compound & symmetry & system & theory & cell volume per atom [Å³/atom] & experimental value \\
\hline
K (potassium) & R-3m & - & PBE & 73.8 & K (Im-3m): volume 75.62 Å³/atom (diffraction) \\
BiSbS3 & C2 & - & PBE & 28.9 & - \\
spinel iron chromite & - & under uniaxial strain of +2% in the [110] direction & PBEsol & 10.2 & unstrained FeCr2O4 (Fd-3m): volume 10.50 Å³/atom (diffraction) \\
Bi2YLuO6 & P3m1 & - & WC & 14.2 & - \\
ordered W0.375Mo0.625N & Cm & under biaxial strain of +2% in the (001) plane & r2SCAN & 10.4 & - \\
IrMn & P4/mmm & under biaxial strain of -2.4% in the (001) plane & SCAN & 12.6 & unstrained IrMn (P4/mmm): volume 13.53 Å³/atom (diffraction) \\
Cs2SnPbCl3Br3 & Pm & - & PBE & 38.5 & - \\
TaNbO5 & I4mm & - & LDA & 18.5 & - \\
ordered Ge0.5Si0.5O2 & P-421m & under uniaxial strain of +1.5% in the [001] direction & PBEsol & 8.7 & - \\
Na2YAuBr6 & Fm-3m & - & revPBE & 35.4 & - \\
InGa3Te4 & P3m1 & - & PBE+D3(BJ) & 31.0 & - \\
TiCu3Al8 & C222 & - & PET-OMat-S (machine-learned potential) & 16.0 & - \\